Calculated properties

formula; space group; case; method; remark; volume [Å3/atom]; experiment
CoPTe; P213; -; PBEsol; -; 16.0; -
Pb₃SnS₄; No. 65; -; r²SCAN; -; 26.2; -
C₆H₁₀Cl₄N₄Pt; No. 2; -; rVV10; -; 12.4; volume = 12.15 Å³/atom (293 K, diffraction)
Co₂WSi₃; No. 115; +0.8% (001) biaxial strain; SOGGA; -; 13.4; -
Sc3BiSeS5; P21/m; -; PBEsol; -; 20.8; -
SrTaO₃; No. 140; -; SevenNet-0 (machine-learned potential); -; 13.5; -
Cr₂FeGaN; No. 123; -; rMS-RPBEl; doubtful; 11.2; -
Ir₃Mg₄; No. 166; -; PBEsol; -; 16.1; -
NbPtS₂TeSe; No. 1; P1 ordered phase, 60% dissimilar pairs; r²SCAN+D3(BJ); -; 21.8; -
AgC4N3; Ima2; at 4 GPa; rev-vdW-DF2; -; 13.3; -
Zr₃MnAl₃Si₂; No. 189; -; SevenNet-l3i5 (machine-learned potential); -; 16.9; -
2H-SiC; -; -; PBEsol; -; 10.4; volume = 10.34 Å³/atom (diffraction)
TaNbGe; No. 189; -; r²SCAN; -; 17.0; -
tetragonal BaTiO₃; No. 99; -; rigid-ion Morse (force field); doubtful; 12.8; volume = 12.86 Å³/atom (diffraction)
Ti₂V₂CN₃; No. 65; uniaxially strained by +1.2% along [001]; GFN1-xTB (tight binding); -; 8.5; -
TaMoNiAl₉; No. 146; at 5 gigapascals; PET-OMat-S (machine-learned potential); -; 14.8; -